Simulation summary

Formula, Symmetry, System, Functional, Remark, Computed bandgap [eV], experiment
Ga2AlInAs3Sb, Cm, "+2% biaxial strain in the (100) plane, other dimensions held", evGW0@r2SCAN, -, 0.75, -
hexagonal copper(I) phosphide, P6322, -, SG4, -, 0.00, -
cubic Ca3Ag, Pm-3m, -, HISS, -, 0.00, -
MgPb2SSe2, P3m1, -, B3LYP, doubtful: this method may have relaxed the cell to another structure than the given one, 1.58, -
tetragonal Cd4SSe2Te, I-42m, cell parameters taken from Hg4SSe2Te, HISS, -, 1.83, -
tetragonal Hf2RuCu, P4/mmm, -, MS-PBEl, -, 0.00, -
tetragonal Pb2TiNbO6, P4/mmm, -, HISS, -, 0.00, -
tetragonal Ta4Cr3, I4/mmm, cell parameters taken from Ta4Mo3, DFT-HSE06, -, 0.00, -
InNbO4, P2/c, -, evGW0@r2SCAN, -, 5.10, -
rhombohedral CdB, R-3m, -, BEEF-vdW, doubtful: it relaxed to a cell whose proportions differ from the given one's by over 8%, 0.00, -
rhombohedral Zn2Pb2SnS5, R3m, -, TASK, -, 0.51, -
YNi2SiP, Fmm2, -, DFT-HSE06, -, 0.00, -
orthorhombic Rb2Na2Mg3ZnAs4, Fmm2, -, DFT-HSE06, -, 1.24, -
hexagonal SrHOI, P63mc, "-3% (0001) biaxial strain, out-of-plane dimension fixed", N12-SX, -, 4.72, -
TiSi2C3, P3m1, "-3% uniaxial strain along [0001], other dimensions held", B3PW91, -, 2.53, -
cubic MgPd2Al, Fm-3m, -, DFT (LDA), -, 0.00, -
HgBiAs, R3m, on the lattice of HgSbAs, WC, -, 0.00, -
tetragonal Y2PdAg, P4/mmm, -2% isotropic strain within the (110) plane, DFT (LDA), -, 0.00, -
trigonal Al2AsSb, P3m1, "+1% (0001) biaxial strain, out-of-plane dimension fixed", DFT-HSE06, -, 0.88, -
tetragonal Y2CdCu3, P4mm, -, DFT-HSE06, -, 0.00, -
tetragonal Y2SiMoO8, I-4, -, DFT-HSE06, -, 3.73, -
monoclinic KSnClI2, P21/m, -, DFT-HSE06, -, 2.81, -
tetragonal Ga3AlN4, I-42m, -1.2% isotropic strain within the (001) plane, DFT-PBEsol, -, 2.34, "Al0.25Ga0.75N (alloy): optical gap 4.2 eV (film, nanostructure, 10 K, approximate absorption edge, waveguide layer in GaN quantum dot heterostructure, photoluminescence excitation)"
orthorhombic In2Al2As3Sb, Amm2, -, r2SCAN0, -, 1.40, -
TaV2Mo5, I4/mmm, on the lattice of TaNb2Mo5, LDA (VWN), -, 0.00, -
tetragonal magnesium boron nitride, P4/mmm, +1.6% isotropic strain within the (001) plane, DFT-HSE06, -, 1.19, -
BaTaBiO6, P312, -, r2SCAN0+SOC, -, 4.17, -
Mg2Zn3S3Se2, R3m, -, DFT-HSE06, -, 2.74, -
orthorhombic Na2MgCl4, Cmmm, -, DFT-HSE06, -, 6.67, -
cubic NbV2Mo, F-43m, -, BLYP, -, 0.00, -
tetragonal CdZn3O4, P-4m2, -, B3LYP, -, 2.18, "CdZn3O4 (alloy, P63mc): band gap 2.46 eV (film, near-band-edge luminescence)"
orthorhombic HfNbCN, Pmma, -, HISS, -, 0.00, -